At the MS-B86bl level, a (100)-oriented Mg4PdAl surface (space group I422) (10.1 Å slab) shows a WF of 3.4 eV.
According to HSE06, RbInBr2 (space group C2/c) (remark: doubtful: it relaxed to a cell whose proportions differ from the given one's by over 8%) has a cell volume per atom of 41 Å³ per atom.
At the PBEsol level, the point defect V_In⁰ (next to 4 As) in In4NAs3 (space group P-4m2) (32 atoms per supercell, pure elements as reference) (remark: doubtful) shows a ΔE_f of 2.6 eV.
When undoped ZrO2 (P21/c) is measured, the band gap is 5.5 eV. At the HISS level, the point defect Mn_Zr in m-ZrO2 (1/8 substitution) shows a calculated widest band gap in the vicinity of the Fermi level of 3.950 eV, a calculated E_gap (HOMO-LUMO) of 3.950 eV, a net spin magnetic moment per cell of 3 μ_B and a maximum local spin moment of 2.825 μ_B.
According to HSE06, CaAl3Ge (space group P1) (remark: doubtful) has a formation energy from the elements of -0.2 eV atom⁻¹.
At the r2SCAN+rVV10 level, the point defect Mg_Pt (next to 3 Pt and 3 Te) in Pt2Te3 (space group C2/m) (1/12 substitution) shows a lattice parameter along the a axis of 7.003 Å, a lattice parameter b of 4.043 Å, a cell length c of 17.31 Å, a ⟨d_NN⟩ (dopant site, 6-fold coordination) of 2.797 Å and a change in average atomic volume of 1.051 %.
At the v2-sregTM level, Cd4FeOSe4 (space group I-4) shows an electronic density of states near the Fermi level (within about 0.2 eV) of 0.155 states/eV per atom, a spin polarisation in the vicinity of the Fermi level of -97.40 % and a maximum local spin moment of 3.333 μ_B.
At the HSE12s level, a (001)-oriented Ba2TaN3 surface (space group C2/c) (19.7 Å slab) shows a calculated energy band gap of 2.8 eV.